DFT results

Ti2TaGe2Si4 (C222) by optPBE-vdW → atomic volume 15.2 A^3/atom
Cd2PAt (I-42d) by HSE → atomic volume 33.6 A^3/atom
RbNa2P (R-3m) by GGA-PBEsol → atomic volume 28.8 A^3/atom
Zn3Hg2Te5 (R3m) by HSE → atomic volume 31.5 A^3/atom
Ba3CaN2O (P4/mmm) by r²SCAN → atomic volume 24.6 A^3/atom
RbAgSeTe2 (C2/c) by r²SCAN → atomic volume 33.3 A^3/atom
CuGaAl (P4/nmm) by r²SCAN+SOC → atomic volume 15.7 A^3/atom
Rb2SCl6 (Fm-3m) by PBEsol+D3(BJ) → atomic volume 24.6 A^3/atom
rock-salt GaTe (Fm-3m), -2% uniaxial strain along [111] by r²SCAN → atomic volume 25.0 A^3/atom; vs experiment: unstrained GaTe (C2/m): volume = 29.94 Å³/atom (diffraction)
Sn6S2Se3Te (P2/m) by GGA-PBEsol → atomic volume 26.1 A^3/atom
TlCu2Bi (Pmmn) by r²SCAN → atomic volume 20.6 A^3/atom
SrSe2 (C2/c) by OFR2 → atomic volume 28.3 A^3/atom
carbon diselenide (CSe2) (Cmce), P = 4.5 GPa by SCAN+rVV10 → atomic volume 21.9 A^3/atom
alpha-SrSiO3 (C2/c) by HSE → atomic volume 15.0 A^3/atom; vs experiment: volume = 14.87 Å³/atom (293 K, diffraction)
FrLiCuPo2 (I-4m2) by GGA-PBEsol → atomic volume 31.1 A^3/atom
Zr3C2N (I4/mmm) by DFT-LDA → atomic volume 12.2 A^3/atom
CaAs2O6 (C2/m) by GGA-PBEsol (remark: doubtful) → atomic volume 14.8 A^3/atom
Sc2IrCu (Fm-3m) by GGA-PBEsol → atomic volume 16.3 A^3/atom
Nb4W5 (P-3m1) by r²SCAN → atomic volume 16.7 A^3/atom
Ta2NbSi (Ama2), -1% equibiaxial strain in (010) by HSE03+SOC → atomic volume 16.4 A^3/atom
Fe4BiAs (Imma) by r²SCAN → atomic volume 16.1 A^3/atom
copper(III) fluoride (CuF3) (C2/m), -2.4% equibiaxial strain in (001) by rVV10 → atomic volume 12.2 A^3/atom
full-Heusler MnRu2Sn by DFT-LDA (remark: not the ground state) → atomic volume 14.2 A^3/atom
Ti2TaC3 (Immm) by r²SCAN+SOC → atomic volume 10.5 A^3/atom